DFT results

r2SCAN meta-GGA predicts that cubic Pb2ScTaO6 (Fm-3m) has a calculated direct gap E_g^dir of 3.07 eV and a calculated E_gap with SO coupling of 2.66 eV.
r2SCAN meta-GGA gives LaYO₄ (No. 8) a calculated direct gap E_g^dir of 4.36 eV.
r2SCAN+U gives IrCoSr₂O₆ (No. 2) a calculated direct gap E_g^dir of 0.70 eV and a calculated E_gap with SO coupling of 0.48 eV.
r2SCAN meta-GGA predicts that YBi2O4Br (P4/mmm) has a calculated direct gap E_g^dir of 2.26 eV and a calculated E_gap with SO coupling of 1.59 eV.
r2SCAN+rVV10 gives cubic CsCdCl3 (Pm-3m) a calculated direct gap E_g^dir of 3.08 eV. When CsCdCl3 (P63/mmc) is measured, the optical gap is 4.75 eV (optical absorption).
r2SCAN meta-GGA predicts that laffittite (HgAgAsS₃) has a calculated direct gap E_g^dir of 1.58 eV and a calculated E_gap with SO coupling of 1.51 eV. In experiments on it, the band gap is 1.9 eV (powder) and the optical gap is 1.9 eV (at an unstated temperature).
r2SCAN+U gives V₁₀SrO₁₅ (No. 64) a calculated direct gap E_g^dir of 0.87 eV.
r2SCAN meta-GGA gives BaSnGe3O9 (P-6c2) a calculated direct gap E_g^dir of 3.83 eV and a calculated E_gap with SO coupling of 3.71 eV.
r2SCAN meta-GGA predicts that Ag₂La₂O₂TeSe (No. 99) has a calculated direct gap E_g^dir of 1.64 eV and a calculated E_gap with SO coupling of 1.45 eV.
r2SCAN+U predicts that triplite Mn₂PO₄F has a calculated direct gap E_g^dir of 3.68 eV.
r2SCAN+U gives GaMnLa₂O₆ (No. 14) a calculated direct gap E_g^dir of 1.51 eV.
r2SCAN meta-GGA predicts that GaRhTiMg (No. 216) has a calculated direct gap E_g^dir of 1.47 eV.
r2SCAN+U predicts that MnAs₂O₆ (No. 162) has a calculated direct gap E_g^dir of 2.77 eV.
r2SCAN+U predicts that CrSc₃O₆ (No. 148) has a calculated direct gap E_g^dir of 3.26 eV.
r2SCAN+rVV10 gives Sr₂OI₂ (No. 72) a calculated direct gap E_g^dir of 3.86 eV and a calculated E_gap with SO coupling of 3.46 eV.
r2SCAN+rVV10 predicts that Al₇Te₁₀ (No. 155) has a calculated direct gap E_g^dir of 1.77 eV and a calculated E_gap with SO coupling of 1.65 eV.
r2SCAN meta-GGA predicts that α-P3N5 (C2/c) has a calculated direct gap E_g^dir of 4.41 eV.
r2SCAN meta-GGA predicts that W₂Ag₂O₇ (No. 2) has a calculated direct gap E_g^dir of 1.88 eV and a calculated E_gap with SO coupling of 1.78 eV.
r2SCAN+U gives IrGaFeO₆ (No. 163) a calculated direct gap E_g^dir of 0.27 eV and a calculated E_gap with SO coupling of 0.17 eV.
r2SCAN+rVV10 gives MnS₂C₂N₂ (No. 12) a calculated direct gap E_g^dir of 2.32 eV.
r2SCAN meta-GGA predicts that Cu3Nb2O8 (P-1) has a calculated direct gap E_g^dir of 1.46 eV. In experiments on Cu3Nb2O8 (P-1), the band gap is 2.5 eV (film, 145 nm, 295 K, UV-vis absorption edge).
r2SCAN+rVV10 predicts that AuPS₄ (No. 2) has a calculated direct gap E_g^dir of 1.61 eV and a calculated E_gap with SO coupling of 1.17 eV.
r2SCAN+rVV10 predicts that Sr₄P₂Se (No. 227) has a calculated direct gap E_g^dir of 1.41 eV.
r2SCAN+U predicts that CrFeTeO₆ (No. 102) has a calculated direct gap E_g^dir of 1.67 eV and a calculated E_gap with SO coupling of 1.67 eV.